Calculated properties

Formula & Space group & Method & Result & experiment \\
\hline
Fe & Fm-3m & SevenNet-l3i5 (machine-learned potential) & volume 10.7 Å³ per atom & volume = 11.58 Å³/atom (diffraction) \\
ordered FeS$_{0.25}$Te$_{0.75}$ & No. 25 & PBE+D3(BJ) & a 3.556 Å; unit cell dimension b 7.120 Å; c 6.066 Å; mass per unit volume 6.901 g/cm3; mean distance to the closest neighbouring atom 2.397 Å; minimum nearest-neighbour distance for Fe 2.237 Å & - \\